Task: estimate the PET-OMAD-S (machine-learned potential) result for Cd₂Mg₃S₃Se₂ (#44).
Answer: lowest optical phonon at the zone centre (negative if imaginary) 35.52 cm⁻¹

Q: What does HSE give for Cu₂CoHfSe₄ (#121) (remark: doubtful)?
A: The theoretical band gap is 1.76 eV.

Q: What does HSE give for LaAuGa2 (R-3m) (-3% biaxial strain in the (0001) plane)?
A: The lowest optical phonon at the zone centre (negative if imaginary) is 75.38 cm⁻¹.

Q: What does B3LYP give for CN (Pnnm) (+1% uniaxial strain along [010]) (remark: without LO-TO splitting)?
A: The highest zone-center phonon frequency is 1357 cm⁻¹.
Measurements on unstrained CN (Pbca) find a highest zone-centre phonon of 2340 cm⁻¹ (20 K, Raman spectroscopy).